Computed values

Formula & Symmetry & System & Functional & Theoretical smallest direct gap [eV] & experiment \\
\hline
ordered AlP0.5As0.5 & Cm, No. 8 & (010) surface plane, 6.0 Å film & PBE0@PBE & 1.654 & - \\
silver chloride (AgCl) & P6_3mc, No. 186 & (10-10) surface plane, 3.6 Å film & HSE06@PBE & 3.293 & bulk AgCl (Fm-3m): smallest direct gap 5.1 eV (roughly, at an unstated temperature, from the absorption edge) \\